| Formula | Space group | Case | experimental value | Functional | Remark | Result |
|---|---|---|---|---|---|---|
| WZr2SiO8 | R3m | +1.5% [0001] uniaxial strain | - | GGA-PBEsol | - | strain energy 1.148 meV/atom; uniaxial stress (tension positive) 1.008 GPa |
| Ni2PtCo3Fe2 | Pmmm | - | - | r²SCAN | - | DOS within ~0.2 eV of EF 0.650 states/eV per atom; spin polarization P close to the Fermi level -53.99 %; maximum local spin moment 3.089 Bohr magnetons |
| norsethite MgBaC2O6 | R-3m | (10-10) plane strained biaxially by +1.5% | - | GGA-PBE | - | perpendicular strain ε⊥ along the (10-10) normal -0.849 % |
| InSc2YN4 | P4mm | (001) plane strained biaxially by -0.75% | - | PET-MAD-S 1.6 (machine-learned potential) | - | wavenumber of the lowest-lying optical phonon at the Brillouin zone centre (negative if imaginary) 114.7 1/cm |
| Al7Ni | P-6m2 | (0001) plane strained biaxially by +1.5% | - | SCAN | - | theoretical bandgap energy 0.00 eV |
| β-Y2Si2O7 | - | - | - | DFT-LDA | doubtful: it includes the strain energy of another functional's geometry | formation enthalpy -3.63 eV per atom |
| Pb6SiO8 | P6_3mc | - | - | GGA-PBE | doubtful | directionally averaged hole effective mass (harmonic mean) 2.340 m_0 |
| GaScO3 | C2/m | - | - | GGA-PBEsol | - | theoretical minimum vertical band gap 3.837 eV |
| TiSe2O6 | P21/c | +3% biaxial strain in the (100) plane | - | GGA-PBE | - | wavenumber of the lowest-lying optical phonon at the Brillouin zone centre (negative if imaginary) 23.76 1/cm |
| Mg6S5Te | P3m1 | - | - | SevenNet-l3i5 (machine-learned potential) | - | bulk modulus K 51 GPa |
| VSiC2 | P63mc | - | - | GGA-PBEsol | - | DOS within ~0.2 eV of EF 0.542 states/eV per atom |
| In3Ag3Au2 | Pmm2 | -1.5% [100] uniaxial strain | - | vdW-DF-cx | - | DOS within ~0.2 eV of EF 0.261 states/eV per atom |
| ReMoS2Te2 | Imm2 | (001) plane strained biaxially by -1.2% | - | r²SCAN | - | unit-cell parameter a 6.939 angstrom; unit-cell edge length b 7.259 angstrom; lattice parameter c 10.44 angstrom; mass density 7.595 g cm⁻³; nearest-neighbor distance averaged over all atoms 2.490 angstrom; min. Re–1NN distance 2.341 angstrom |
| Li4GeCS6 | Cm | - | - | GGA-PBE | doubtful | me* 0.72 m_0 |
| MoTiHf2Si2 | P2_1/m | (010) plane strained biaxially by +2.4% | - | DFT-LDA | - | DOS within ~0.4 eV of EF 0.639 states/eV per atom; maximum local spin moment 0.000 Bohr magnetons |
| ordered GaAs0.6Sb0.4 | R3m | biaxially strained by +1% in the (0001) plane, cell otherwise fixed | - | GGA-PBE | - | nearest-neighbor distance averaged over all atoms 2.540 angstrom; min. As–1NN distance 2.492 angstrom; longest As bond length in the first coordination shell 2.571 angstrom |
| V2TaCN2 | Amm2 | - | - | GGA-PBEsol | doubtful: it includes the strain energy of another functional's geometry | formation enthalpy -1.12 eV per atom |
| ordered Sn0.5Si1.5GeC | P3m1 | - | - | SCAN | - | DOS within ~0.2 eV of EF 0.174 states/eV per atom |
| ordered BiPSe0.5TeS1.5 | - | two-dimensional (2D) nanosheet | - | GGA-PBE | doubtful | ionisation energy 5.32 eV |
| pyrite-type SnO2 | Pa-3 | - | SnO2 (phase not stated): band gap 3.5 eV (before swift heavy ion irradiation) | GLLB-SC | - | theoretical bandgap energy 2.28 eV |
| h-BN | - | P63/mmc symmetry prior to optimization | BN (hexagonal (h-BN), P63/mmc): smallest direct gap 6.4 eV (film, 300 K, photocurrent spectroscopy) | HSE06@PBE | - | theoretical minimum vertical band gap 4.868 eV |
| Al3As2PO12 | C2 | -0.8% [001] uniaxial strain | - | GGA-PBE | - | unit-cell parameter a 8.815 angstrom; unit-cell edge length b 5.166 angstrom; lattice parameter c 11.27 angstrom; mass density 2.938 g cm⁻³; nearest-neighbor distance averaged over all atoms 1.667 angstrom; min. O–1NN distance 1.537 angstrom |
| Pb3GeSn2 | P3m1 | at 2 GPa | - | GGA-PBE | - | DOS within ~0.2 eV of EF 0.188 states/eV per atom |
| ReMoS4 | P-6m2 | at 1 GPa | - | PBE+D3(BJ) | - | unit-cell parameter a 3.124 angstrom; lattice parameter c 11.81 angstrom; mass density 6.824 g cm⁻³; nearest-neighbor distance averaged over all atoms 2.395 angstrom; min. Mo–1NN distance 2.395 angstrom; longest Mo bond length in the first coordination shell 2.395 angstrom |
| ThCr2Si2-type Pd2LaAs2 | - | - | - | GGA-PBEsol | - | DOS within ~0.2 eV of EF 0.318 states/eV per atom |
| Hf2ZrBa3O9 | P4/mmm | -3% [001] uniaxial strain | - | revPBE | doubtful | directionally averaged hole effective mass (harmonic mean) 1.171 m_0 |
| HfWO4 | Cmmm | - | - | r²SCAN | - | DOS within ~0.2 eV of EF 0.726 states/eV per atom |
| CuBaP | P6_3/mmc | at 1 GPa | - | BLYP | - | DOS within ~0.2 eV of EF 0.147 states/eV per atom |
| cubic perovskite ZrBaO3 | - | at 3 GPa | ZrBaO3 (cubic perovskite, Pm-3m) at ambient pressure: highest zone-centre phonon 516 cm⁻¹ (single crystal, infrared reflectivity with Kramers-Kronig analysis) | DFT-LDA | without LO-TO splitting | top zone-centre optical mode 547 1/cm |
| ZrWSi2 | Pmmm | - | - | r2SCAN+rVV10 | - | volume per atom 15.9 Å3/atom |
| AgNi3InBi | P-6m2 | - | - | GGA-PBE | - | mass density 10.17 g cm⁻³; nearest-neighbor distance averaged over all atoms 2.659 angstrom; unit-cell parameter a 4.511 angstrom; lattice parameter c 5.633 angstrom; average first-shell bond length around the Ni site 2.832 angstrom |
| Ho2MnO4 | Cmce | - | - | PBE+U | - | formation enthalpy -3.23 eV per atom |